With PBEsol, we obtain for the (010) face of Fe₃CoPtNi [Amm2, no. 38] (7.4 Å thick layer) a workfunction of 4.8 eV. Calculations on the (001) surface of NiCu2 [I4/mmm] (10.6 Å film) with PW91 yield a workfunction of 4.5 eV. Calculations on the (001) face of B1 CdO (18.8 Å thick layer) with PBEsol (remark: doubtful) yield a workfunction of 4.9 eV. With PBE+D2, we obtain for a slab cut parallel to the (11-20) plane of NiSe (roughly 10 angstroms thick) a workfunction of 4.9 eV. Calculations on a slab cut parallel to the (001) plane of NiP₂ (thickness ~14 Å, Se replacing the outermost P atoms) with r2SCAN yield a workfunction of 4.8 eV. Calculations on the (010) face of ZrTiSi₂ [Pmc2₁, no. 26] (5.2 Å thick layer) with LDA yield a workfunction of 4.1 eV. With PBEsol, we obtain for the (10-10) surface of Os [P63/mmc] (7.1 Å film) a workfunction of 5.3 eV. In experiments on it, the work function is 5.34 eV (single crystal, (10-10) face). Calculations on a freestanding sheet of C [R-3m, no. 166] (thickness 1 layer) with LDA (remark: doubtful) yield a workfunction of 4.6 eV. In the lab, C (graphene, P63/mmc) shows a work function of 4.5 eV (monolayer, UPS). Calculations on a slab cut parallel to the (110) plane of W (thickness ~11 Å, Ta replacing the outermost W atoms) with PBE yield a workfunction of 4.8 eV. With PBE, we obtain for the (001) face of CrB-type NiB (7.4 Å thick layer) a workfunction of 5.0 eV. Calculations on a freestanding sheet of YNbSe₄ [P2/m, no. 10] (thickness 1 layer) with LDA yield a workfunction of 5.9 eV. With PBEsol, we obtain for the (11-20) face of VTiCN [R3m, no. 160] (4.4 Å thick layer) a workfunction of 4.0 eV. With PBE, we obtain for a slab cut parallel to the (001) plane of Ag₂Al₃ (approximately 10 Å thick, indexed in the unit cell of the ordered structure) a workfunction of 4.2 eV. With LDA, we obtain for the (0001) face of 4H hexagonal Ag (11.7 Å thick layer) a workfunction of 5.0 eV. Experimentally, Ag (phase not stated) has a work function of 4.43 eV (approximate, surface-state dependent, photoelectric effect). Calculations on the (001) surface of rock-salt HfN [Fm-3m] (6.8 Å film) with r2SCAN yield a workfunction of 2.2 eV. Measurements on HfN (Fm-3m) find a work function of 3.7 eV. With PBE+D3(BJ), we obtain for a freestanding sheet of ZrTe₂ [P-3m1, no. 164] (4-layer) a workfunction of 4.9 eV. With LDA, we obtain for the (110) face of HfTiN₂ [P4/mmm, no. 123] (4.3 Å thick layer) a workfunction of 3.0 eV. Calculations on a freestanding sheet of TiSSe [P3m1, no. 156] (3-layer) with revPBE (remark: doubtful) yield a workfunction of 5.5 eV. With r2SCAN, we obtain for the (010) face of CoNiGe₂ [Pmc2₁, no. 26] (17.6 Å thick layer) a workfunction of 4.4 eV. With PBE, we obtain for the (100) face of Pd₂GeSi [Pmn2₁, no. 31] (6.9 Å thick layer) a workfunction of 4.5 eV. Calculations on the (110) surface of NbRu2Al [Fm-3m] (4.3 Å film) with r2SCAN yield a workfunction of 4.6 eV. With PBEsol, we obtain for the (100) face of MnP-type IrSi (11.1 Å thick layer) a workfunction of 5.0 eV. In the lab, IrSi (Pnma) shows a work function of 5.08 eV (photoemission in UHV). With r2SCAN, we obtain for the (11-20) face of CdNiSe₂ [R3m, no. 160] (4.1 Å thick layer) (remark: doubtful) a workfunction of 5.5 eV. Calculations on a slab cut parallel to the (100) plane of VO₂ (thickness ~9 Å, S replacing the outermost O atoms) with PBE yield a workfunction of 5.9 eV.